Task: estimate the HSE06 result for SrBaTi$_{2}$O$_{6}$ [Amm2, No. 38].
Answer: calculated bandgap 3.57 eV
Experimentally, Ba0.5Sr0.5TiO3 (alloy, Pm-3m) has an optical gap of 3.2 eV (film, spin-coated at 8000 rpm on Si, annealed at 850 C, Tauc plot from reflectance).

Q: What does PBE+U give for BaEu$_{2}$Ir$_{4}$Ge$_{16}$ [I4/mmm, No. 139]?
A: The mean atomic volume is 21.0 A^3/atom.

Task: estimate the r2SCAN result for Fe$_{7}$Ru [P$\bar{6}$m2, No. 187] (at 8 GPa) (remark: doubtful).
Answer: unit cell dimension a 4.917 Å, c-axis lattice parameter 3.872 Å, crystal density 10.08 g cm⁻³, mean nearest-neighbour (NN) spacing 2.386 Å, shortest Fe–X distance (X in the first shell) 2.365 Å and maximum first-shell bond length around iron 2.551 Å

Q: What does PBE give for HgSiN$_{2}$ [P3m1, No. 156] (at 10 GPa) (remark: doubtful)?
A: The N(E) within ~0.2 eV of E$_{F}$ is 0.075 states/eV per atom.

Task: estimate the SevenNet-l3i5 (machine-learned potential) result for Sn$_{4}$Ge$_{3}$Si$_{5}$ [Cm, No. 8].
Answer: Hill shear modulus 21.23 GPa, E$_{VRH}$ 56.40 GPa, isotropic Poisson ratio (VRH) 0.328, empirical-model Hv 3.206 GPa, isotropic aggregate V$_{P}$ 4.438 km s⁻¹ and transverse elastic wave velocity in the polycrystal 2.245 km s⁻¹

Task: estimate the PBEsol result for MgMnSeTe [Pm, No. 6] (+2% uniaxial strain along [001]).
Answer: mean atomic volume 22.2 A^3/atom

Task: estimate the MEAM (force field) result for Fe$_{3}$Co [Cmmm, No. 65] (-3% uniaxial strain along [010]).
Answer: mean atomic volume 11.5 A^3/atom

Q: What does PBE give for trigonal Te (remark: without LO-TO splitting)?
A: The ω$_{max}$(Γ) is 130 cm⁻¹.
Experiment gives it a highest zone-centre phonon of 142 cm⁻¹ (Raman).

Q: What does GFN1-xTB (tight binding) give for SnSi$_{7}$ [I$\bar{4}$2m, No. 121] (on the lattice of GeSi7)?
A: The elastic tensor component C$_{44}$ is 51.20 GPa, the isotropic Poisson ratio (VRH) is 0.321, the isotropic aggregate V$_{P}$ is 7.249 km s⁻¹, the transverse elastic wave velocity in the polycrystal is 3.725 km s⁻¹ and the θ$_{D}$ from elastic constants is 441.4 K.

Q: What does HSE06@PBE give for InGa$_{2}$P$_{3}$ [R3, No. 146] (at 3 GPa)?
A: The calculated bandgap is 1.73 eV.

Q: What does PBEsol give for Sc$_{2}$Nb$_{2}$AuCu [Cm, No. 8]?
A: The unit cell dimension a is 11.13 Å, the unit-cell edge length b is 3.008 Å, the c-axis lattice parameter is 6.531 Å, the crystal density is 8.371 g cm⁻³, the mean nearest-neighbour (NN) spacing is 2.712 Å and the lattice angle β of the conventional cell is 103.3 °.

Q: What does r2SCAN give for Cd2TiSnO6 [R3] (-1.6% biaxial strain in the (0001) plane)?
A: The strain perpendicular to the (0001) plane is 1.708 %.